Formula  Space group  Case  Method  Remark  Computed direct band gap [eV]  experiment
Zn2SrPAs  P3m1, No. 156  -  HSE06@PBE  -  1.347  -
HfZrO4  Pmmn  -  GW (G0W0 from PBE)  -  5.813  -
Ti2LaLiO6  I-42m, No. 121  at 6 GPa  mBJ  -  3.108  -
phosphorus  -  two-dimensional (2D) nanosheet, +1.6% biaxial strain in its plane  revPBE  -  1.155  -
GST124  -  two-dimensional (2D) nanosheet  r²SCAN+rVV10  -  0.645  -
cadmium gallate  I-4, No. 82  -  AM05  -  1.885  CdGa2O4 (Fd-3m): band gap = 3.5 eV (powder, diffuse reflectance)
SnSiO4  F-43m, No. 216  -  GGA-PBEsol  -  2.752  -
spinel titanium(IV) sulfide  -  at 2 GPa  GFN1-xTB (tight binding)  -  0.184  -
CsGaTe2  C2/c  -1% biaxial strain in the (010) plane  GGA-PBEsol  -  1.460  -
Ga4In2Se3S3  -  two-dimensional (2D) nanosheet, +6% uniaxial strain along a shortest lattice vector, other dimensions held  HSE06@PBE  -  2.293  -
Al2ScGaO6  Imm2, No. 44  -  HSE  -  4.466  -
rutile manganese dioxide  -  -  LDA+U  -  0.285  band gap = 0.25 eV (pyrolusite)
SnSi2  I-4m2, No. 119  -2.25% biaxial strain in the (001) plane, other dimensions held  HSE06@PBE  -  0.773  -
In3AlN4  Cm  -1.5% biaxial strain in the (001) plane  RPBE  -  0.360  -
cubic STO  -  at 4 GPa  GGA-PBEsol  -  2.220  SrTiO3 (perovskite, Pm-3m) at ambient pressure: smallest direct gap = 3.75 eV (ellipsometry)
calcium titanium oxide  Pm-3m, No. 221  on the lattice of PbTiO3  HSEsol  -  3.723  unstrained CaTiO3 (orthorhombic perovskite, Pnma): smallest direct gap = 3.5 eV (Gamma-Gamma, approximate)
Zn3HgS4  P3m1, No. 156  -  HSE06@PBE  -  1.729  -
cubic perovskite CsCdF3  Pm-3m  -1.6% biaxial strain in the (001) plane  PW91  -  4.679  -
NbTaLi2O6  P4/mmm, No. 123  -  HSE06@PBE  -  3.886  -
BaSrHfTiO6  Pmmm  +1.5% uniaxial strain along [001]  HSE  -  3.864  -
PbSi4C7  P-6, No. 174  -  HSE06@PBE  -  0.733  -
CaCN2  R-3m  +1% biaxial strain in the (0001) plane  GGA-PBEsol  -  4.295  -
Zn3S2Te  P3m1, No. 156  -  GGA-PBEsol  -  0.236  -
tin(II) chloride  -  two-dimensional (2D) nanosheet  r²SCAN  -  3.446  -
Pb3Ba3P4S16  C2/m, No. 12  -  GGA-PBE  -  1.637  -
ZrHf3Se8  P-4m2, No. 115  -  HSE06@PBE  -  1.048  -
PbBrI  R3m, No. 160  -1.2% biaxial strain in the (0001) plane  rev-vdW-DF2  -  2.334  -
SnZrS3Se  P3m1, No. 156  at 6 GPa  DFT-LDA  doubtful: the gap is so narrow that the bands may be crossed or inverted  1.074  -
ZrSi5N8  I-4, No. 82  -  GGA-PBE  -  3.279  -
Al2AsSb  R3m  -  PBE+D2  -  0.534  -
GeSi5N8  Pm, No. 6  -2% biaxial strain in the (010) plane  r²SCAN  -  4.828  -
WSTe  -  sheet  DFT-LDA  -  1.670  -